Calculated properties

crystal  space group  system  measured  functional  remark  result
gallium nitride  -  thin (110)-oriented layer, ≈11 Å thick, Ga → B substitution at the outermost Ga sites  -  PBE  -  ionization energy 6.20 eV
beta-silicon nitride  -  -  formation enthalpy = -828 kJ/mol (powder, 298.15 K, fluorine combustion calorimetry)  PBEsol  -  formation enthalpy -1.35 eV per atom
CaCd<sub>2</sub>As<sub>2</sub>  P-3m1, No. 164  -  -  PBE  -  calculated band gap 0.37 eV
PrYH<sub>6</sub>  P4/mmm, No. 123  -  -  PBE  -  net magnetic moment μ 0.26 μ_B/atom
PdTa<sub>2</sub>S<sub>5</sub>Se  Cm, No. 8  freestanding sheet, 1L nanosheet  -  PBE+D3(BJ)  doubtful  WF 5.42 eV
(010) TaW surface  P2/m, No. 10  d<sub>slab</sub> = 6.8 Å  -  r2SCAN  -  density of electronic states g(E) within roughly 0.2 eV on either side of the Fermi level 0.918 states/eV per atom
(111) CoAl<sub>3</sub> surface  Pm-3m, No. 221  d<sub>slab</sub> = 10.9 Å  -  MEAM (force field)  -  specific surface energy 1.15 J/m²
Cd<sub>4</sub>Te<sub>3</sub>Se  R3m, No. 160  neutral cadmium vacancy (site 1 of 2), (111)-oriented, in-plane biaxial strain of -3%, supercell size 32 atoms  -  LDA  -  average outward movement of the atoms coordinating the defect site -0.345 Å; maximum atomic displacement in the host lattice 0.402 Å
CaCdSn<sub>2</sub>O<sub>6</sub>  R3, No. 146  -  -  SevenNet-0 (machine-learned potential)  -  v<sub>t</sub> (polycrystal) 2.816 km s⁻¹; θ<sub>D</sub> from elastic constants 392.9 K
Hf<sub>2</sub>ZrSeS<sub>5</sub>  -  freestanding sheet  -  PBE  doubtful: it includes the strain energy of another functional's geometry  formation enthalpy -1.61 eV per atom
(110) BC<sub>2</sub>N surface  P222<sub>1</sub>, No. 17  d<sub>slab</sub> = 5.1 Å  -  PBE  -  ionization energy 5.63 eV
Bi<sub>3</sub>SbS<sub>3</sub>Te<sub>3</sub>  Cm, No. 8  -  -  HSE06@PBE  -  calculated band gap 0.97 eV